DFT results

When TaB (Cmcm) is measured, the volume is 11.21 Å³/atom (diffraction). Calculations on TaB [Fm-3m] with GGA-PBE yield a volume of 12.2 Å³ per atom.

Calculations on cubic PtRu3 [Pm-3m] with GGA-PBEsol yield a volume of 13.7 Å³ per atom.

Calculations on tetragonal AlLiTe2 [I-42d] with MACE-MPA-0 (machine-learned potential) yield a volume of 30.5 Å³ per atom.

Calculations on tetragonal GaIn2PAs2 [I-4m2] with GGA-PBE yield a volume of 26.6 Å³ per atom.

With SevenNet-0 (machine-learned potential), we obtain for monoclinic Si6CGe5 [Cm] a volume of 19.5 Å³ per atom.

Calculations on triclinic ordered AsSbSeS0.5Te1.5 [P-1] with PBE+D3(BJ) yield a volume of 26.5 Å³ per atom.

In experiments on HgTe (F-43m), the volume is 34.01 Å³/atom (diffraction). With PBEsol+D3(BJ), we obtain for coloradoite (HgTe) a volume of 33.2 Å³ per atom.

In experiments on Co2MnSi (Fm-3m), the volume is 11.09 Å³/atom (diffraction). With PET-OMat-S (machine-learned potential), we obtain for L21 Co2MnSi a volume of 11.2 Å³ per atom.

In experiments on ZnS (P63mc), the volume is 19.81 Å³/atom (diffraction). With r2SCAN+rVV10, we obtain for wurtzite ZnS a volume of 19.4 Å³ per atom.

With MACE-MPA-0 (machine-learned potential), we obtain for Rb2KAuO [P4/mmm] a volume of 32.6 Å³ per atom.

Calculations on InGa4PSb4 [Cm] with SevenNet-0 (machine-learned potential) yield a volume of 29.2 Å³ per atom.

Calculations on monoclinic Ga2AlP3O12 [C2] with SevenNet-0 (machine-learned potential) yield a volume of 13.7 Å³ per atom.

Experiment gives PdSi (Pnma) a volume of 14.65 Å³/atom (diffraction). Calculations on orthorhombic PdSi with MACE-MPA-0 (machine-learned potential) yield a volume of 14.7 Å³ per atom.

Measurements on Mn3Ca2O8 (C2/m) find a volume of 11.53 Å³/atom (diffraction). With MACE-MPA-0 (machine-learned potential), we obtain for monoclinic Mn3Ca2O8 [C2/m] a volume of 12.1 Å³ per atom.

Calculations on cubic NiNbSi [F-43m] with MACE-MPA-0 (machine-learned potential) yield a volume of 15.1 Å³ per atom.

Calculations on orthorhombic RhIr [Pmmm] with PET-OMAD-S (machine-learned potential) yield a volume of 13.8 Å³ per atom.

Calculations on NaCl-type BiY with MACE-MPA-0 (machine-learned potential) yield a volume of 32.0 Å³ per atom.

Calculations on trigonal MoSnSrO6 [P312] with PET-OMat-S (machine-learned potential) yield a volume of 15.0 Å³ per atom.

Calculations on rhombohedral ordered Si0.5Ge0.25Sn0.25 [R3m] with GGA-PBEsol yield a volume of 24.1 Å³ per atom.

With EAM (force field), we obtain for NiPtCo2Al8 [P422] (remark: doubtful: it relaxed to a cell whose proportions differ from the given one's by over 8%) a volume of 16.0 Å³ per atom.

Measurements on PtCo (P4/mmm) find a volume of 13.34 Å³/atom (diffraction). Calculations on L10 PtCo with PET-OMat-S (machine-learned potential) yield a volume of 13.4 Å³ per atom.

Measurements on InNaTe2 (I4/mcm) find a volume of 31.53 Å³/atom (diffraction). With PET-OMAD-S (machine-learned potential), we obtain for tetragonal InNaTe2 [I4/mcm] a volume of 30.0 Å³ per atom.

Calculations on Cs2Al2S3O [R-3m] with GGA-PBE yield a volume of 28.6 Å³ per atom.

With PET-MAD-S 1.6 (machine-learned potential), we obtain for Mg3Sc [P63/mmc] a volume of 22.9 Å³ per atom.

Experiment gives CaF2 (Fm-3m) a volume of 13.58 Å³/atom (diffraction). With SevenNet-0 (machine-learned potential), we obtain for cubic CaF2 [Fm-3m] a volume of 14.0 Å³ per atom.

With PET-OMat-S (machine-learned potential), we obtain for hexagonal NiCoP a volume of 10.8 Å³ per atom.

Calculations on BaSr2ZrTi2O9 [P-3m1] with MACE-MPA-0+D3(BJ) (machine-learned potential) yield a volume of 13.1 Å³ per atom.

Calculations on cubic Rh3Ag [Pm-3m] with GGA-PBEsol yield a volume of 14.3 Å³ per atom.

With SevenNet-0 (machine-learned potential), we obtain for tetragonal AuCoMn2 [P4/mmm] (remark: not the ground state; doubtful: it relaxed to a cell whose proportions differ from the given one's by over 8%) a volume of 14.4 Å³ per atom.

With SevenNet-l3i5 (machine-learned potential), we obtain for rhombohedral PtRh [R-3m] a volume of 15.0 Å³ per atom.

With MACE-MPA-0 (machine-learned potential), we obtain for tetragonal YGe2TaO8 [I-4m2] a volume of 12.3 Å³ per atom.

With MACE-MPA-0 (machine-learned potential), we obtain for Ta3GeO8 [I-42m] a volume of 11.6 Å³ per atom.